First-principles data

PBE+D3(BJ) gives AlB₅N₅P (Cm) (strained +2.25% in shear between [100] and [010]) a total energy per atom referenced to zero strain of 3.012 meV per atom and a shear stress of 3.598 GPa.
HSE06 predicts that AlBN₂ (P3m1) (-2.4% biaxial strain parallel to (0001)) (remark: doubtful: it includes the strain energy of another functional's geometry) has a total energy per atom referenced to zero strain of 5.591 meV per atom.
PBE predicts that copper indium diselenide (P6₃/mmc) has a Hill shear modulus of 10.06 GPa, a Hill-averaged Young's modulus of 28.07 GPa, an elastic stiffness c11 of 51.11 GPa, an elastic stiffness c12 of 26.64 GPa, an elastic stiffness c13 of 35.45 GPa and an elastic stiffness c33 of 158.7 GPa. When CuInSe2 (I-42d) is measured, the shear modulus is 21.81 GPa (polycrystal, 295 K, from pulse-echo speeds of sound) and the Young's modulus is 58.94 GPa (polycrystal, 295 K, from pulse-echo speeds of sound).
optB88-vdW predicts that Re2S3Te (Imm2) has a density of states N(E) averaged over approximately EF ± 0.4 eV of 0.502 states/eV per atom.
r²SCAN predicts that zinc-blende AlAs (F-43m) (-1.6% biaxial strain in the (110) plane) has a density of 3.784 g/cm^3, an average nearest-neighbor distance of 2.432 Å, a shortest Al–X distance (X in the first shell) of 2.432 Å, a maximum first-shell bond length around aluminum of 2.449 Å and an out-of-plane strain ε⊥ for the (110) orientation of 0.999 %. Experimentally, unstrained AlAs (zincblende, F-43m) has a density of 3.76 g/cm³ (calculated from lattice parameter).
r²SCAN gives alpha-quartz beryllium fluoride a V/N of 11 A^3/atom. In experiments on it, the volume is 11.21 Å³/atom (100 K, diffraction).
PBE+D3(BJ) predicts that Ga2NP (P-6m2) has a density of states N(E) averaged over approximately EF ± 0.2 eV of 0.055 states/eV per atom.
PBEsol gives cotunnite-type CaH2 (Pnma) (remark: without LO-TO splitting) an ω_max(Γ) of 1140 1/cm.
PBE predicts that GeSi₆C₆Sn (R3m) (remark: without LO-TO splitting) has an ω_max(Γ) of 855 1/cm.
r²SCAN predicts that the Nb-W-Mo compound NbW₂Mo₃ (Cmm2) (+1.5% biaxial strain parallel to (010)) has a maximum first-shell bond length around molybdenum of 3.241 Å and an out-of-plane strain ε⊥ for the (010) orientation of -1.309 %.
MACE-MPA-0 (machine-learned potential) gives the hafnium zirconium niobium oxide HfZr₂NbO₈ (P4̄m2) a V/N of 11 A^3/atom.
PET-OMat-S (machine-learned potential) predicts that the gallium aluminum oxide GaAlO₃ (R32) (strained +3% in shear between [112̄0] and [11̄00]) has a total energy per atom referenced to zero strain of 3.243 meV per atom and a shear stress of 3.655 GPa.